Calculated properties

crystal	symmetry	system	functional	remark	result	experiment
ScBrI2	C2/m	at 1.5 GPa	MACE-MPA-0+D3(BJ) (machine-learned potential)	-	V/N 32.3 A^3/atom	-
CsK3Ag2As2	Pm, no. 6	-	HSE06	-	bulk modulus 20 GPa	-
Be2SSe	I-42d, no. 122	at a pressure of 8 GPa	PBEsol	without LO-TO splitting	highest-frequency Γ mode without LO–TO splitting 688 1/cm	-
Ga3AlAsSb3	Cm, no. 8	-	r2SCAN	-	mean separation ⟨d⟩ between gallium and its 4 closest neighbors 2.608 Å	-
HgMgC4N4S4	I-4, no. 82	-	PBEsol	-	elastic constant C13 3.40 GPa; elastic constant C33 2.80 GPa; elastic constant C44 3.76 GPa; Poisson's ratio (Hill) 0.234; longitudinal wave velocity of the polycrystalline aggregate 1.845 km s⁻¹; aggregate shear-wave velocity VS 1.087 km s⁻¹	-
ScRh2Ni	P4/mmm, no. 123	-	LDA	-	V/N 13.4 A^3/atom	-
MnCo2Ga3	P4/mmm	-2.4% biaxial strain in the (110) plane	PBEsol+DMFT	-	largest paramagnetic-state d-shell local moment at long times 2.548 μB; max. instantaneous d moment 2.974 μB	-
Ba2RuH6	Fm-3m, no. 225	-	HSE06	-	computed minimum direct energy gap 3.425 eV	-
Cs2PbF6	P-3m1	-	HSE06	-	computed minimum direct energy gap 5.886 eV	-
Sn2Se3	C2/m, no. 12	-	r2SCAN+rVV10	-	computed energy gap 0.00 eV	-
Pt2Pd3Li	P4/mmm	-	vdW-DF2	-	V/N 16.3 A^3/atom	-
Ag3ScIn2Te6	C2, no. 5	-	r2SCAN	-	avg. NN distance at the Sc site (4 neighbors) 2.810 Å	-
W2P	I4/mcm, no. 140	-	HSE12s	without LO-TO splitting	highest-frequency Γ mode without LO–TO splitting 411 1/cm	-
LuBiO4	P2/c	-	r2SCAN	without LO-TO splitting	highest-frequency Γ mode without LO–TO splitting 652 1/cm	-
Y2Au3Si	R-3m	-	HSE12s	-	computed energy gap 0.00 eV	-
TiAl3-type VPd3	-	biaxially strained by -1% in the (001) plane	optB88-vdW	-	computed energy gap 0.00 eV	-
scheelite-type SrMoO4	I41/a, no. 88	biaxially strained by +1.5% in the (001) plane	r2SCAN	-	strain energy 2.839 meV atom⁻¹; mean in-plane stress σ∥ (positive = tensile) 2.010 GPa	-
HgZn4S3Te2	Imm2	-	AM05	-	computed energy gap 0.35 eV	-
SnCSi	P-3m1, no. 164	-	MACE-MPA-0 (machine-learned potential)	-	lowest optical phonon frequency at Γ (imaginary shown as negative) 59.55 1/cm	-
LiCu2Ge	Fm-3m, no. 225	-	PET-OMat-S (machine-learned potential)	-	V/N 12.8 A^3/atom	volume = 12.78 Å³/atom (diffraction)
Na2SrPbCl6	R3, no. 146	[11-20]–[1-100] shear strain: +1.12%	WC	-	computed energy gap 4.25 eV	-
Zn2SnS4	I-4	-	PBEsol	-	elastic Debye temperature θD 291.5 K	-
MnFeNi4Cu2N2	I4/mmm, no. 139	-	r2SCAN+rVV10	not the ground state	E_f -0.12 eV atom⁻¹	-
NaSrAlH6	F-43m	-	LDA	-	hole conductivity effective mass (directional harmonic mean) 0.558 mₑ	-